Computed values

1. InAgSe2 (P-42_1m), fixed YAgSe2 cell: PET-OMat-S+D3(BJ) (machine-learned potential) bulk modulus K 52 GPa; vs experimental value: unstrained InAgSe2 (chalcopyrite, I-42d): bulk modulus = 42 GPa
2. FePd2PtNi4 (Pmmm): EAM (force field) bulk modulus K 172 GPa
3. Ca3PBrCl2 (P4/mmm): BEEF-vdW bulk modulus K 37 GPa
4. Al8P7As (Fmm2): PET-OMAD-S+D3(BJ) (machine-learned potential) bulk modulus K 86 GPa
5. Zr3TaAl2C2 (P-3m1): PET-MAD-S 1.6 (machine-learned potential) bulk modulus K 133 GPa
6. carbonyl sulfide (R3m): vdW-DF3-opt1 bulk modulus K 9 GPa
7. Cu2AuIn (P4/mmm): PET-OMat-S (machine-learned potential) bulk modulus K 109 GPa
8. TaAsSe (Immm): PET-MAD-S 1.6 (machine-learned potential) bulk modulus K 101 GPa
9. BaLuTe2H (P4/mmm): DFT (r2SCAN) bulk modulus K 44 GPa
10. Fe5Co4Mn (P4/mmm): MACE-MPA-0 (machine-learned potential) bulk modulus K 179 GPa
11. UGe3 (Pm-3m): rVV10 bulk modulus K 99 GPa
12. PbHfN2O8 (P-3): MACE-MPA-0 (machine-learned potential) bulk modulus K 63 GPa
13. SrN6 (Fddd): DFT (r2SCAN) bulk modulus K 43 GPa; vs experimental value: bulk modulus = 49.1 GPa
14. ZrSn2S4Se2 (Cm): PET-OMat-S+D3(BJ) (machine-learned potential) bulk modulus K 31 GPa
15. Ba2FeZnN (P4/mmm): DFT (r2SCAN) (remark: not the ground state; doubtful) bulk modulus K 58 GPa
16. V5CrRu4 (P4/mmm): hybrid DFT (HSE06) bulk modulus K 281 GPa